Calculated properties

Compound & Symmetry & System & Functional & Remark & Result & expt. \\
\hline
CdMgS4Zn2 & R3m, rhombohedral & - & GGA-PBEsol & - & mean electron effective mass 0.18 electron masses & - \\
AuInTe2 & P1, triclinic & - & r²SCAN & doubtful & mean electronic relative permittivity 9.886; long-wavelength refractive index (mean over directions) 3.144 & AuInTe2 (amorphous): refractive index 3.8 (film, at 650 nm) \\
PdIn & Pm-3m & +1.5% uniaxial strain along [111] & MACE-MPA-0 (machine-learned potential) & without LO-TO splitting & highest zone-center phonon frequency 134 cm⁻¹ & - \\
Ag2Bi2S3Se & C2, monoclinic & - & r²SCAN & - & formation energy -0.30 eV per atom & - \\
α-BeO & - & -1.5% isotropic strain within the (11-20) plane & DFT-LDA & - & energy relative to the unstrained cell 5.113 meV/atom; mean in-plane stress, positive in tension -7.871 GPa & - \\
Al2GeO8Sc2 & C2/m, monoclinic & - & r²SCAN & - & mean distance from Al to its 4 nearest neighbours 1.887 Å; mean distance from Sc to its 4 nearest neighbours 2.009 Å & - \\
Z phase (CrNTa) & - & +0.5% isotropic strain within the (100) plane & r²SCAN & - & density of states within about 0.2 eV of the Fermi level 0.339 states/eV per atom; energy relative to the unstrained cell 0.994 meV/atom; mean in-plane stress, positive in tension 2.856 GPa & - \\
In3AlAs3Bi & R3m & - & HSE & - & volume 29.3 Å³ per atom & - \\
CN5Nb5V & P3m1, trigonal & - & rev-vdW-DF2 & doubtful: it includes the strain energy of another functional's geometry & formation energy -1.15 eV per atom & - \\
Au2ClCs3HRb & Pm, monoclinic & - & r²SCAN & doubtful & mean electron effective mass 0.58 electron masses & - \\
AsOYZn & P4/nmm, tetragonal & lattice parameters set to YZnPO values & evGW0@r2SCAN & - & calculated band gap 1.85 eV & unstrained AsOYZn (P4/nmm): band gap 1.9 eV (optical) \\
Hg2Mn3S2Te3 & R3m, rhombohedral & - & PET-OMat-S (machine-learned potential) & not the ground state & bulk modulus 39 GPa & - \\
Mg5Zr & P2/m, monoclinic & - & r²SCAN & doubtful: a label or description may not fit the structure that was computed & lattice constant a 4.525 Å; lattice constant b 4.607 Å; lattice constant c 6.776 Å & - \\
IK2O6Y & Fm-3m, cubic & +1% isotropic strain within the (001) plane & MACE-MPA-0 (machine-learned potential) & without LO-TO splitting & highest zone-center phonon frequency 691 cm⁻¹ & - \\
Ga2HfIr2TiZn2 & P-4m2, tetragonal & - & r²SCAN & - & formation energy -0.57 eV per atom & - \\
IrTi & Cmmm, orthorhombic & +1.5% (001) biaxial strain, out-of-plane dimension fixed & MACE-MPA-0 (machine-learned potential) & - & lowest optical phonon at the zone centre (negative if imaginary) 74.89 cm⁻¹ & - \\
N3Na & I4/mcm, tetragonal & - & optPBE-vdW & without LO-TO splitting & highest zone-center phonon frequency 2116 cm⁻¹ & - \\
CoGaRuTi & F-43m, cubic & - & HISS & - & volume 12.7 Å³ per atom & - \\
AuB4Ba2Ir2Rh & C222, orthorhombic & - & GGA-PBEsol & - & elastic Debye temperature 323.8 K & - \\
IrPt3Rh4 & R-3m, rhombohedral & pressurized to 1.5 GPa & GGA-PBEsol & - & volume 14.1 Å³ per atom & - \\
Mo2PdV3 & P4/mmm, tetragonal & - & r²SCAN & - & resistivity times mean free path, ρλ (along c) 11.81 10⁻¹⁶ Ω m² & - \\
Al2Mg3O6 & R3m, rhombohedral & - & GGA-PBEsol & - & elastic Debye temperature 629.0 K & - \\
AgMo2Rh & Pmmm, orthorhombic & - & GGA-PBEsol & - & lowest optical phonon at the zone centre (negative if imaginary) 108.2 cm⁻¹ & - \\
epsilon-Hf3N2 & - & pressurized to 4.5 GPa & r²SCAN & without LO-TO splitting & highest zone-center phonon frequency 535 cm⁻¹ & - \\